First-principles data

When orthorhombic Al₂Ba₃P₄ in Pnma is calculated with HSEsol, the calculated VBM–CBM gap is 1.89 eV.

We ran hybrid DFT (HSE06) on cubic zinc cobaltite in Fd3̄m and found that its calculated VBM–CBM gap is 4.01 eV. Measurements on ZnCo2O4 (Fd-3m) find an optical gap of 2.26 eV (film, optical transmission).

We ran DFT (r2SCAN) on orthorhombic MgO₅Pb₂ in Cmcm and found that its calculated VBM–CBM gap is 0.73 eV.

When orthorhombic AuF₅Zn₂ in Cmcm is calculated with r2SCAN0, the calculated VBM–CBM gap is 2.91 eV.

When HfMo2O6 in P42/mnm is calculated with hybrid DFT (HSE06), the calculated VBM–CBM gap is 0.00 eV.

When monoclinic Se₈Ti₅ in C2/m is calculated with r2SCAN+rVV10, the calculated VBM–CBM gap is 0.00 eV.

We ran r2SCAN+U on rhombohedral CrN₂Ti in R3̄m and found that its calculated VBM–CBM gap is 0.00 eV.

When tetragonal O₄PbZr in I4₁/a is calculated with DD-r2SCANH with spin-orbit coupling, the calculated VBM–CBM gap is 3.33 eV.

When Na2PdO2 in Immm is calculated with HSE06+D3, the calculated VBM–CBM gap is 3.24 eV.

We ran hybrid DFT (HSE06) on monoclinic O₈SnTi₃ in P2 and found that its calculated VBM–CBM gap is 4.04 eV.

When tetragonal C₂PtU₂ in I4/mmm is calculated with DFT (r2SCAN), the calculated VBM–CBM gap is 0.00 eV. As measured, it has a band gap of 0 eV (tetragonal, a metal, no gap).

When monoclinic FH₂NdO₂ in P2₁/m is calculated with hybrid DFT (HSE06) (remark: 4f levels left out), the calculated VBM–CBM gap is 6.39 eV.